First-principles data

Within MVS, a slab model of the (001) surface of Ba2PdGa2 (≈11-Å-thick layer, indices in the ordered crystal's lattice basis) is found to have an E_vac − EF of 2.4 eV.

Within r2SCAN+SOC, orthorhombic TaIrSi [No. 62] is found to have a volume of 15 Å³ per atom. Experimentally, TaIrSi (Pnma) has a volume of 14.64 Å³/atom (diffraction).

Within SevenNet-0 (machine-learned potential), neutral V_Zn in triclinic zinc metatitanate [No. 2] (vs. pure elements, 30 atoms/cell) is found to have an energy of formation of 4.8 eV.

Within r2SCAN+D3(BJ), monoclinic Nb2Te3Se3 [No. 6] is found to have a density ρ of 6.869 g/cm³, a mean nearest-neighbor separation of 2.696 angstrom, a lattice parameter a of 5.639 angstrom, a b lattice parameter of 3.589 angstrom, a unit-cell parameter c of 9.658 angstrom and a β (conventional cell) of 94.94 deg.

Within r2SCAN+SOC, the (101) surface of Pt3Ga [I4/mcm] (9.0 Å film) is found to have an E_vac − EF of 5.2 eV.

Within r2SCAN+SOC, monoclinic Pd8AgGa2 (110) [No. 12] (3.8 Å thick layer) is found to have a mean density of states in a window of roughly ±0.2 eV centred on EF of 0.540 states/eV per atom.

Zn_Sn in hexagonal Y5Sn3 [No. 193] (1 out of 12) was studied in PBEsol, where its mean density of states in a window of roughly ±0.4 eV centred on EF equals 0.769 states/eV per atom.

tetragonal MgIr3 [No. 139] was studied in r2SCAN+SOC, where its mean density of states in a window of roughly ±0.4 eV centred on EF equals 0.655 states/eV per atom.

Neutral V_Rh (site 2 of 4) in tetragonal Ti2IrRh9 [No. 123] (cell size N_atoms = 48) was studied in r2SCAN, where its avg. 1NN radial relaxation around the defect (+ outward, − inward) equals -0.041 angstrom and its maximum atomic displacement in the host lattice equals 0.082 angstrom.

Within PBEsol, a slab model of the (10-11) surface of Pt2B (roughly 10 Å in thickness, outermost Pt sites occupied by Au) is found to have an E_vac − EF of 5.2 eV.

orthorhombic V4AuSiB2 [No. 38] was studied in MACE-MPA-0 (machine-learned potential), where its volume equals 13 Å³ per atom.

Within r2SCAN+D3(BJ), a nanosheet of monoclinic zirconium trisulphide [No. 11] (number of layers: 1) is found to have an energy of cleavage of 0.4 J/m^2.